## RbBr5 (P4/nbm)
r2SCAN meta-GGA results
calculated smallest valence-to-conduction band separation at the same k-point: 1.23 eV

## CaO2 (P-1), no spin
r2SCAN meta-GGA results
formation energy: -2.14 eV atom⁻¹
experiment: CaO2 (I4/mmm): formation enthalpy -654.82 kJ/mol (298 K)

## Rb2WF6 (P-3m1)
r2SCAN+U results
remark: the magnetic order is undecided
magnetic moment per atom: 0.22 μB per atom

## LiMnCrF6 (Immm)
DFT (PBE) results
decomposition energy (negative if stable): 31 meV per atom

## BaMn3O4 (Pmn21)
r2SCAN+U results
mass density: 4.93 g/cm^3

## NbV2O6 (P42/mnm)
r2SCAN meta-GGA results
mass density: 5.10 g/cm^3
cohesive energy E_c: 6.40 eV atom⁻¹
D(E_F): 0.30 per eV per atom

## Pb7Hg3S10 (R3m)
r2SCAN+rVV10 results
calculated smallest valence-to-conduction band separation at the same k-point: 0.21 eV

## BaTeO3 (P21/m)
HSE06 hybrid DFT results
calculated VBM–CBM gap: 3.91 eV
experiment: optical gap 3.8 eV (from a Tauc plot for direct transitions, at an unstated temperature, by diffuse reflectance, on a powder)

## CrH3 (Pm-3n)
DFT (PBE) results
formation energy: 0.30 eV atom⁻¹

## WReO5(OH) (Pm)
r2SCAN meta-GGA results
cell volume per atom: 12.0 A^3/atom

## Ba3Ga2Al2O9 (C2), temperature: 1200
PET-MAD, by classical dynamics at 300 K results
α_L(300 K) from MD with a universal MLIP: 8.3 ×10⁻⁶ K⁻¹

## MnF3 (P312)
r2SCAN+U results
cell volume per atom: 14.9 A^3/atom
experiment: MnF3 (C2/c): volume 12.55 Å³/atom (diffraction)

## RbU2O6 (Pmc21)
r2SCAN meta-GGA results
cell volume per atom: 17.7 A^3/atom

## KCuFeS2 (I-4m2)
r2SCAN meta-GGA results
maximum magnetic moment on an individual atom: 3.09 μ_B
volume magnetization μ_0M: 0.00 T
lowest energy among non-FM spin configurations, referenced to FM: -18 meV per magnetic atom

## HgPd2Se3 (P-3m1)
r2SCAN meta-GGA results
mass density: 8.50 g/cm^3
decomposition energy (negative if stable): -23 meV per atom
cohesive energy E_c: 3.08 eV atom⁻¹
D(E_F): 0.14 per eV per atom

## KNaThF6 (P3)
r2SCAN meta-GGA results
cell volume per atom: 14.5 A^3/atom
experiment: KNaThF6 (P-3): volume 15.10 Å³/atom (diffraction)